| crystal | symmetry | case | measured | functional | atomic volume [Å³/atom] |
|---|---|---|---|---|---|
| CePtSi | I41md | at 4.5 GPa | - | OFR2 | 20 |
| TaCrSi3C5 | #156 | - | - | DFT (r2SCAN) | 11 |
| Co2Cu3Ni3 | #6 | - | - | DFT (r2SCAN) | 11 |
| Ta2Co9Ni | P4/mmm | - | - | hybrid DFT (HSE06) | 12 |
| antifluorite Rb2O | Fm-3m | at 1 GPa | Rb2O (Fm-3m) at ambient pressure: volume 25.52 Å³/atom (diffraction) | hybrid DFT (HSE06) | 25 |
| Ga2AlAs3 | I-4m2 | -2.4% biaxial strain in the (001) plane | - | GFN1-xTB (tight binding) | 23 |
| Ba2CaTaO6 | #12 | - | - | DFT (PBEsol) | 15 |
| CeIrCoSi2 | #119 | - | - | DFT (LDA) | 15 |
| LaFeO3 | #74 | -1.6% biaxial strain in the (001) plane | unstrained LaFeO3 (Pnma): volume 12.11 Å³/atom (diffraction) | SevenNet-l3i5 (machine-learned potential) | 12 |
| Ge2SnSiO8 | #47 | +1% uniaxial strain along [001] | - | MACE-MPA-0 (machine-learned potential) | 10 |
| Cd4Zn2S3Te3 | #156 | - | - | SOGGA | 27 |
| C7BrF4N | #33 | - | volume 14.34 Å³/atom (180 K, diffraction) | PET-OMAD-S+D3(BJ) (machine-learned potential) | 14 |
| La4BiS7 | #115 | at 1 GPa | - | DFT (r2SCAN) | 24 |
| Ni2AgS4 | P2/m | -1.6% biaxial strain in the (001) plane | - | PET-OMat-S (machine-learned potential) | 17 |
| Zn2Pb3S3Se2 | R-3m | - | - | WC | 22 |
| Sr2Rh4NiP3 | #115 | +2% biaxial strain in the (100) plane | - | SevenNet-0 (machine-learned potential) | 17 |
| BaB2O4 | R3c | -2% uniaxial strain along [0001] | unstrained BaB2O4 (R3c): volume 13.73 Å³/atom (293 K, diffraction) | DFT (r2SCAN) | 14 |
| YScCu2O4 | #164 | -1.2% biaxial strain in the (0001) plane | - | SevenNet-l3i5 (machine-learned potential) | 14 |
| C4H9NO4Te | #7 | - | - | r2SCAN+D4 | 10 |
| PtPdNi2SiGe3 | Pm | - | - | DFT (PBEsol) | 14 |
| MoTi3S6Se2 | #12 | - | - | DFT (PBEsol) | 19 |
| wurtz-stannite Cu2ZnSiS4 | - | - | volume 18.26 Å³/atom (296 K, diffraction) | hybrid DFT (HSE06) | 18 |
| wurtzite InSb | - | - | InSb (F-43m): volume 33.98 Å³/atom (diffraction) | DFT (r2SCAN) | 35 |
| NaCuIn2Se4 | #42 | - | - | DFT (r2SCAN) | 27 |